formula & space group & system & functional & remark & result & expt. \\
\hline
Mo2W3 & #166 & - & PET-MAD-S 1.6 (machine-learned potential) & - & volume 15.9 Å³/atom & - \\
Cd4MgS5 & #160 & - & GGA-PBEsol & - & energy of formation -0.78 eV/atom & - \\
HfTaAu & P4/nmm & (100) surface, 5.1 Å film & HSE06 hybrid DFT & - & work function 3.84 eV & - \\
SnS2 & R-3m & Ag substituting for Sn (site 1 of 2), 1 in 12 & r2SCAN meta-GGA & doubtful: it includes the strain energy of another functional's geometry & substitution energy 2.88 eV & - \\
lead cyanamide (PbCN2) & #62 & - & MS1 & - & calculated smallest direct gap 2.174 eV & - \\
PtRhYSi2 & #119 & neutral Rh interstitial (Rh_{i}), cell size N_atoms = 25 & optPBE-vdW & - & density of states within about 0.4 eV of the Fermi level 0.484 states/eV per atom & - \\
Zn2AuCa & - & thin (010)-oriented layer, film thickness ~10 Å, plane indexed on the ordered lattice, Sr replacing the outermost Ca atoms & GGA-PBEsol & - & density of states within about 0.2 eV of the Fermi level 0.618 states/eV per atom & - \\
Ti2VAu & P4/mmm & Ni substituting for Au, 1 in 8 & r2SCAN meta-GGA & - & substitution energy 0.57 eV & - \\
(010)-oriented AlInScN3 surface & #15 & film 14.0 angstroms in thickness & TPSS & doubtful: it includes the strain energy of another functional's geometry & surface energy 2.16 J/m2 & - \\
(100)-oriented Al11Cu surface & #12 & film 7.2 angstroms in thickness & r2SCAN meta-GGA & - & mean distance to the nearest neighbour 2.675 Å; distance between the film's outermost nuclei 4.848 Å; shortest distance between two atoms 2.600 Å & - \\
monoclinic GeO2 & P21/c & (001) surface, 9.6 Å film & MS-B86bl & - & ionization energy 7.59 eV & - \\
Al3Rh2 & #164 & - & r2SCAN meta-GGA & - & density of states within about 0.4 eV of the Fermi level 0.491 states/eV per atom & - \\
CaGa2Al & Pnma & (001) surface, 11.2 Å film & HSE06 hybrid DFT & doubtful: it includes the strain energy of another functional's geometry & surface energy 0.92 J/m2 & - \\
(010)-oriented MoNbTaP3 surface & #8 & film 9.8 angstroms in thickness & HSE06 hybrid DFT & - & work function 4.26 eV & - \\
PtCaAs & #187 & - & rMS-RPBEl & doubtful & density of states within about 0.4 eV of the Fermi level 0.411 states/eV per atom & - \\
AlB2-type yttrium diboride & #191 & - & HSEsol & - & density of states within about 0.4 eV of the Fermi level 0.248 states/eV per atom & - \\
copper metasilicate (CuSiO3) & #51 & substitutional Sn on the Si site (Sn_{Si}), 25% Sn doping & rVV10 & not the ground state & calculated widest gap near the Fermi level 0.293 eV; calculated gap between filled and empty levels 0.293 eV & undoped CuSiO3 (dehydrated dioptase, R-3): band gap 3.52 eV (powder, 300 K, UV-VIS reflectance) \\
In5As3Sb2 & #12 & neutral Sb vacancy (V_{Sb}), pure-element reservoirs, 30-atom supercell & r2SCAN+D4 & - & defect formation energy 0.12 eV & - \\
SnHfS3Se & #156 & substitutional Sb on the S site (Sb_{S}) (site 4 of 6), 1 out of 18 & rVV10 & doubtful: the moment doesn't fit the electron count, so bands are partly filled on this k-mesh & net spin moment of the cell 0.750 μB; largest spin moment on one atom 0.169 μB & - \\
Mg5Sc3 & I4/mmm & - & r2SCAN meta-GGA & - & density of states within about 0.4 eV of the Fermi level 0.791 states/eV per atom & - \\
WPuC2 & #62 & neutral Pu vacancy (V_{Pu}), cell size N_atoms = 32 & DFT-LDA & - & density of states within about 0.4 eV of the Fermi level 1.268 states/eV per atom; spin polarisation near the Fermi level 10.38 %; net spin moment of the cell 4.365 μB; largest spin moment on one atom 3.966 μB & - \\
(001)-oriented TlK2Cl3 surface & #71 & film 20.0 angstroms in thickness & HSE06 hybrid DFT & - & electron affinity 1.03 eV & - \\
Y8Ge5Te & #82 & substitutional Bi on the Ge site (Bi_{Ge}) (site 1 of 2), 1 out of 10 & HSE12s & - & density of states within about 0.4 eV of the Fermi level 0.675 states/eV per atom & - \\
Rh4YCe3P4 & #5 & - & GGA-PBEsol & - & energy of formation -1.27 eV/atom & - \\
Pt4Y2Ge3Si & #115 & neutral Si antisite on the Pt site (Si_{Pt}) (site 2 of 3), cell size N_atoms = 30 & r2SCAN meta-GGA & - & density of states within about 0.4 eV of the Fermi level 0.352 states/eV per atom & - \\
Pd2InGa & P63/mmc & (11-20) surface, 8.3 Å film & r2SCAN meta-GGA & - & density of states within about 0.2 eV of the Fermi level 0.399 states/eV per atom & - \\
Sc4ZnN3 & P63/mmc & - & optB88-vdW & - & density of states within about 0.4 eV of the Fermi level 0.422 states/eV per atom & - \\
(11-20)-oriented SnBa3N surface & #194 & film 15.1 angstroms in thickness & GGA-PBEsol & - & surface energy 0.48 J/m2 & - \\
CaFAt & #129 & - & rVV10 & - & lowest optical phonon at the zone centre (negative if imaginary) 41.49 cm⁻¹ & - \\
(110)-oriented Ni3PdB2 surface & #42 & film 3.7 angstroms in thickness & vdW-DF & - & work function 4.64 eV & - \\
(110)-oriented HgCu2GeS2Se2 surface & #42 & film 8.4 angstroms in thickness & HSE12 & - & calculated band gap 0.37 eV & - \\
Ni7Fe & #187 & - & GGA-PBEsol & - & lattice constant a 2.453 Å; lattice constant c 16.08 Å & - \\